the RPA on the volume (on PBEsol's orbitals) gives CsRbAt₂ (No. 141) a RPA atomic volume of 55.93 Å³ per atom. the RPA on the volume (on PBEsol's orbitals) gives RbBr₂ (No. 139) a RPA atomic volume of 39.38 Å³ per atom. the RPA on the volume (on PBE's orbitals) gives MgZrF6 (Fm-3m) a RPA atomic volume of 15.96 Å³ per atom. the RPA on the volume (on PBEsol's orbitals) gives Fe2SeS3 (Pmn21) a RPA atomic volume of 14.34 Å³ per atom. the RPA on the volume (on PBEsol's orbitals) gives Na₂Ag₃SbO₈ (No. 148) a RPA atomic volume of 14.02 Å³ per atom. the RPA on the volume (on PBEsol's orbitals) gives Cs₂CeAt₆ (No. 87) a RPA atomic volume of 48.99 Å³ per atom. the RPA on the volume (on PBEsol's orbitals) predicts that Li₇Si₂O₆(AsO₄) (No. 8) has a RPA atomic volume of 10.03 Å³ per atom. the RPA on the volume (on PBEsol's orbitals) gives RbNa₂BN₂ (No. 139) a RPA atomic volume of 15.75 Å³ per atom. the RPA on the volume (on PBEsol's orbitals) predicts that Li₂MgCdP₂ (No. 115) has a RPA atomic volume of 18.20 Å³ per atom. the RPA on the volume (on PBEsol's orbitals) predicts that hexagonal La₂O₃ (No. 164) has a RPA atomic volume of 16.41 Å³ per atom. Experiment gives La2O3 (Ia-3) a volume of 18.62 Å³/atom (diffraction). the RPA on the volume (on PBE's orbitals) gives NaLuO₂ (No. 141) a RPA atomic volume of 13.06 Å³ per atom.